[SevenNet-l3i5 (machine-learned potential)] VZrCN (No. 160), +1% uniaxial strain parallel to [0001]: cell volume per atom = 10.7 Å³ per atom
[r2SCAN] In2Ga2PSb3 (P3m1), at 6 GPa: cell volume per atom = 27.0 Å³ per atom
[PET-MAD-S 1.6 (machine-learned potential)] K6Na6BiP3 (No. 8): cell volume per atom = 30.8 Å³ per atom
[r2SCAN] CaAg2Si2 (No. 139), biaxial ε_∥ = +1.2%, (100) plane: cell volume per atom = 19.3 Å³ per atom
[PET-MAD-S 1.6 (machine-learned potential)] Hf4GaGeC2 (No. 187): cell volume per atom = 16.0 Å³ per atom
[r2SCAN+rVV10] TaP (No. 109): cell volume per atom = 15.6 Å³ per atom
[PBEsol] Ga3B3As4Bi2 (P3m1): cell volume per atom = 20.5 Å³ per atom
[PET-MAD-S 1.6 (machine-learned potential)] Sn6Si3C (No. 119), pressurized to 1 GPa: cell volume per atom = 25.6 Å³ per atom
[PET-OMat-S (machine-learned potential)] LiMgSc8Cd2Zn4 (No. 10): cell volume per atom = 20.4 Å³ per atom
[r2SCAN] SrPtPb (No. 198): cell volume per atom = 30.1 Å³ per atom
[LDA] FeNi (No. 51): cell volume per atom = 10.2 Å³ per atom [observed: FeNi (P4/mmm): volume = 11.49 Å³/atom (diffraction)]
[r2SCAN] LaScOS2 (No. 129): cell volume per atom = 20.4 Å³ per atom
[vdW-DF] C6H6N2OS2 (No. 4): cell volume per atom = 12.3 Å³ per atom [observed: volume = 11.79 Å³/atom (203 K, diffraction)]
[r2SCAN+D3(BJ)-ATM] C12H8O4S4 (No. 20): cell volume per atom = 10.9 Å³ per atom [observed: volume = 11.22 Å³/atom (293 K, diffraction)]
[r2SCAN] Sr2SnO4 (No. 138): cell volume per atom = 15.0 Å³ per atom
[HSE06] Sc2Zr3Co2 (No. 12), pressurized to 1.5 GPa: cell volume per atom = 19.3 Å³ per atom
[PBEsol] KBaI2Br (No. 123), pressurized to 1.5 GPa: cell volume per atom = 49.5 Å³ per atom
[PET-OMat-S (machine-learned potential)] CaMgGe (No. 189), +0.8% uniaxial strain parallel to [0001]: cell volume per atom = 23.5 Å³ per atom
[PBEsol] hanawaltite (Hg7O3Cl2), biaxial ε_∥ = -1%, (001) plane: cell volume per atom = 22.1 Å³ per atom [observed: unstrained Hg7O3Cl2 (Pbcm): volume = 22.02 Å³/atom (diffraction)]
[PBEsol] PtNi3Si2 (No. 187), pressurized to 4.5 GPa: cell volume per atom = 11.6 Å³ per atom
[rev-vdW-DF2] CuS2C2O6H6 (No. 2): cell volume per atom = 11.3 Å³ per atom
[SCAN] MgSc2Rh (No. 123): cell volume per atom = 19.8 Å³ per atom
[PBEsol] YAuTe2 (No. 166): cell volume per atom = 27.4 Å³ per atom
[r2SCAN] Sc3Au2Ag (No. 123): cell volume per atom = 19.6 Å³ per atom